First-principles data

| crystal | space group | case | functional | calculated smallest direct gap [eV] | experiment |
|---|---|---|---|---|---|
| cubic BAs | F-43m | at 2.5 GPa | GFN1-xTB (tight binding) | 3.545 | BAs (F-43m) at ambient pressure: smallest direct gap = 4.12 eV (298 K, ellipsometry) |
| AlBNP | P3m1 | +0.5% uniaxial strain along [11-20] | rSCAN | 1.661 | - |
| Ga₂NP | Pmc2₁ | - | GW (G0W0 from PBE) | 0.987 | - |
| wurtzite AlN | P63mc | +1.5% uniaxial strain along [11-20], other dimensions held | PBE+D3 | 4.277 | unstrained AlN (2H, P63mc): band gap = 6.2 eV (direct) |
| wurtzite ZnS | - | - | vdW-DF | 2.059 | band gap = 3.91 eV (2H, 2 K, gap at Gamma) |
| alpha-cristobalite SiO2 | P41212 | - | DFT (r2SCAN) | 6.148 | SiO2 (P42/mnm): optical gap = 8.75 eV (single crystal, 290 K, optical absorption threshold) |
| CdCl₂ | R-3m | +2.4% uniaxial strain along [11-20] | PBEsol+D3(BJ) | 3.391 | unstrained CdCl2 (R-3m): band gap = 6.4 eV (single crystal, near-normal-incidence reflectance) |
| antifluorite Li₂Te | - | - | LDA (VWN) | 3.098 | - |